Calculated properties

PBEsol gives substitutional Cd on the Li site (CdLi) in tetragonal FeLiP [P4/nmm] (dopant: Cd, 25%) an a-axis length of 3.708 angstrom.

PBE gives orthorhombic ZnSiN2 [Pna21] an a-axis length of 5.283 angstrom, a unit cell dimension b of 6.310 angstrom and a c-axis lattice parameter of 5.072 angstrom. When it is measured, a = 5.246, b = 6.28, c = 5.022 Å (powder XRD, on the paper's own axes).

rev-vdW-DF2 predicts that substitutional As on the Te site (AsTe) (site 2 of 2) in rhombohedral SnSb2Se2Te2 [R3m] (1 out of 8) has an a-axis length of 4.187 angstrom, a c-axis lattice parameter of 40.54 angstrom, an avg. dopant–NN distance (3 neighbors) of 2.797 angstrom and a volume change per atom of -2.317 %.

PBEsol gives substitutional Pb on the Al site (PbAl) in orthorhombic aluminum antimonide [Cmc2_1] (+0.5% biaxial strain in the (11-20) plane, 1/16 doping) an a-axis length of 4.383 angstrom, a unit cell dimension b of 7.570 angstrom, a c-axis lattice parameter of 7.196 angstrom, an avg. dopant–NN distance (4 neighbors) of 2.942 angstrom and a volume change per atom of 1.125 %.

PBEsol gives substitutional Ni on the Co site (NiCo) (site 3 of 3) in hexagonal Co5Fe [P-6m2] (dopant: Ni, 2.22%) an a-axis length of 2.456 angstrom, a c-axis lattice parameter of 12.04 angstrom, an avg. dopant–NN distance (12 neighbors) of 2.448 angstrom and a volume change per atom of 0.083 %.

PBE gives substitutional Co on the Fe site (CoFe) in pyrite iron(II) disulfide (1 out of 8) an a-axis length of 5.407 angstrom, an avg. dopant–NN distance (6 neighbors) of 2.276 angstrom and a volume change per atom of 0.110 %.

PBEsol gives substitutional Zn on the Co site (ZnCo) in trigonal Al3Ni2Co [P-3m1] (1 out of 6) an a-axis length of 4.050 angstrom, a c-axis lattice parameter of 4.965 angstrom, an avg. dopant–NN distance (8 neighbors) of 2.567 angstrom and a volume change per atom of 1.382 %.

PBEsol gives BaCu2PAs [I4mm] an a-axis length of 4.085 angstrom and a c-axis lattice parameter of 11.57 angstrom.

PBEsol gives substitutional P on the S site (PS) in monoclinic Mg2SSe [C2/m] (-2.4% equibiaxial strain in (11-20) ∥ cubic {110}, replacing 1 in every 9) an a-axis length of 6.354 angstrom, a unit cell dimension b of 3.842 angstrom, a c-axis lattice parameter of 6.357 angstrom, an avg. dopant–NN distance (6 neighbors) of 2.609 angstrom and a volume change per atom of 0.801 %.

PBEsol predicts that orthorhombic AuCoFe2 [Pmmm] has an a-axis length of 2.688 angstrom, a unit cell dimension b of 3.474 angstrom, a c-axis lattice parameter of 5.394 angstrom, a density of 12.12 g/cc, a mean NN distance of 2.447 angstrom and a shortest interatomic distance of 2.311 angstrom.

PBEsol gives substitutional N on the O site (NO) (next to 1 W) in tetragonal MoWO6 [P4mm] (dopant: N, 16.7%) an a-axis length of 5.325 angstrom, a c-axis lattice parameter of 3.986 angstrom, a mean nearest-neighbor distance dNN of the dopant site of 1.803 angstrom and a volume change per atom of 1.371 %.

PBEsol gives Ta [Pm-3n] an a-axis length of 5.255 angstrom, a density of 16.56 g/cc, a mean NN distance of 2.705 angstrom and a shortest interatomic distance of 2.627 angstrom. In the lab, Ta (Pm-3n) shows a = 5.281 Å (A15 (beta-W type), 85 K, powder X-ray diffraction). In the lab, Ta (Im-3m) shows a density of 16600 kg/m³ (at STP).